First-principles data

YBi2O4Cl (No. 123) / GW (G₀W₀@PBE) / computed smallest direct gap 2.312 eV
alpha-Li2O, -2% isotropic strain within the (001) plane / hybrid DFT (HSE06) / computed smallest direct gap 7.412 eV
w-BN / GW (G₀W₀@PBE) / computed smallest direct gap 10.25 eV [lab value: BN (hexagonal (layered), P63/mmc): smallest direct gap = 6.42 eV (film, 300 K, photocurrent excitation spectroscopy)]
cubic SrF2 (No. 225), P = 5 GPa / HSE06+D3(BJ) / computed smallest direct gap 9.586 eV
beta-cristobalite SiO2 (No. 122), +2.25% isotropic strain within the (001) plane / PBE+D3(BJ) / computed smallest direct gap 6.553 eV [lab value: unstrained SiO2 (P42/mnm): optical gap = 8.75 eV (single crystal, 290 K, optical absorption threshold)]
fluorite-type SrCl2 (No. 225), +1% isotropic strain within the (001) plane / DFT (LDA) / computed smallest direct gap 5.542 eV [lab value: unstrained SrCl2 (Fm-3m): band gap = 7.5 eV]
moissanite-6H (SiC), +1.6% isotropic strain within the (11-20) plane / DFT-PBEsol / computed smallest direct gap 2.923 eV [lab value: unstrained SiC (cubic, F-43m): smallest direct gap = 6.0 eV (300 K)]
HfSiC2 (No. 156), -1.6% uniaxial strain parallel to [1-100] / DFT (r2SCAN) / computed smallest direct gap 1.353 eV
CdMgSe2 (P3m1) / r2SCAN+D3(BJ) / computed smallest direct gap 1.943 eV
YGaN2 (No. 156), -1% isotropic strain within the (0001) plane / HSE06@PBE / computed smallest direct gap 2.423 eV
cristobalite-type BAsO4 (No. 82), P = 9 GPa / DFT-PBEsol / computed smallest direct gap 4.731 eV
wurtzite ZnS (P63mc), +0.75% biaxial strain in the (0001) plane / PBE0@PBE / computed smallest direct gap 4.203 eV [lab value: unstrained ZnS (2H, P63mc): band gap = 3.91 eV (2 K, gap at Gamma)]